DFT results

At the DFT (PBE) level, tetragonal Co2PtAl2 [I4/mmm] (remark: doubtful) shows a unit-cell parameter c of 14.38 angstrom.

At the DFT (PBE) level, rock-salt ErSb [Fm-3m] ((111) in-plane biaxial strain of +2%) shows an average volume per atom of 31 Å³/atom. Measurements on unstrained ErSb (Fm-3m) find a volume of 28.46 Å³/atom (diffraction).

According to PBE0@PBE, tetragonal LaYAl2O6 [I-42m] has a computed Eg^dir of 6.148 eV.

At the DFT-LDA level, cubic K3SbCl6 [Fm-3m] shows a harmonic mean of the directional hole effective masses of 1.332 mₑ.

According to SCAN, tetragonal BaPd2CSe [P4mm] (+2% (100) biaxial strain, out-of-plane dimension fixed) has an electronic density of states near the Fermi level (within about 0.2 eV) of 0.325 states/eV per atom.

According to CHGNet 0.3.0 (machine-learned potential), tetragonal SiO2 [I41/amd] has an average volume per atom of 9 Å³/atom. Experimentally, SiO2 (P3221) has a volume of 12.56 Å³/atom (diffraction).

At the r2SCAN meta-GGA level, rhombohedral KAsF6 shows an average volume per atom of 14 Å³/atom. In experiments on KAsF6 (R-3), the volume is 14.17 Å³/atom (291 K, diffraction).

According to PW91, rutile-type CrO2 has a computed bandgap of 0.0 eV.

According to SevenNet-0 (machine-learned potential), C15 ZrV2 [Fd-3m] has a longitudinal wave velocity of the polycrystalline aggregate of 4.683 km s⁻¹, a polycrystalline shear wave velocity of 0.599 km s⁻¹ and a Debye temperature from elastic wave velocities of 79.98 K. When ZrV2 (Fd-3m) is measured, the Debye temperature is 219 K (Laves phase, calorimetric).

At the PET-OMat-S+D3(BJ) (machine-learned potential) level, orthorhombic VOF3 [Pnc2] shows an average volume per atom of 14 Å³/atom. In experiments on VOF3 (P21/c), the volume is 13.02 Å³/atom (183 K, diffraction).

According to SevenNet-l3i5 (machine-learned potential), rhombohedral B6AlSb7 [R3] has a single-crystal elastic constant C44 of 43.00 GPa.

According to r2SCAN meta-GGA, monoclinic Hf2ZrGeO8 [P2/m] (-1.5% (001) biaxial strain, out-of-plane dimension fixed) has a conduction-band effective mass of 0.57 mₑ.

At the DFT-LDA level, orthorhombic La2Co3Cu3 [Pmmm] shows an average volume per atom of 15 Å³/atom.

At the non-SCC DFTB (tight binding) level, willemite-II Si3N4 [I-43d] shows an average volume per atom of 10 Å³/atom. When Si3N4 (P63/m) is measured, the volume is 10.39 Å³/atom (200 K, diffraction).

At the DFT (PBE) level, orthorhombic ScIn2N3 [Cmc21] (uniaxial strain ε = +1% along [001]) shows an E_strain of 0.512 meV per atom and a uniaxial tensile stress (negative in compression) of 1.251 GPa.

At the DFT (PBEsol) level, rhombohedral Ag3Cu2NiSn2 [R3m] (at 4 GPa) shows a computed bandgap of 0.0 eV.

At the r2SCAN meta-GGA level, cotunnite (PbCl2) [Pnma] shows an average volume per atom of 27 Å³/atom. In experiments on PbCl2 (Pnma), the volume is 25.91 Å³/atom (diffraction).

At the r2SCAN meta-GGA level, orthorhombic NbOsO4 [Cmmm] (uniaxial strain ε = +2% along [100]) shows a computed bandgap of 0.0 eV.

At the WC level, cubic perovskite SrNbO3 [Pm-3m] (remark: doubtful) shows an electronic density of states near the Fermi level (within about 0.2 eV) of 0.237 states/eV per atom.

At the vdW-DF-cx level, monoclinic Hf5TaN6 [P2/m] shows an average volume per atom of 11 Å³/atom.

According to WC, ZrGe2N4 [R3m] (remark: doubtful) has a harmonic mean of the directional hole effective masses of 0.997 mₑ.

According to DFT (PBEsol), cubic Nb6InSi [Pm-3] has an average volume per atom of 17 Å³/atom.

At the PET-OMAD-S (machine-learned potential) level, trigonal ScInGaN3 [P3m1] ((10-10) in-plane biaxial strain of -1.6%) shows an E_strain of 6.451 meV per atom and an average in-plane normal stress (+ tensile, − compressive) of -6.055 GPa.

At the DFT (PBEsol) level, a two-dimensional crystal of SnSeTe (remark: doubtful) shows a work function of 5.1 eV.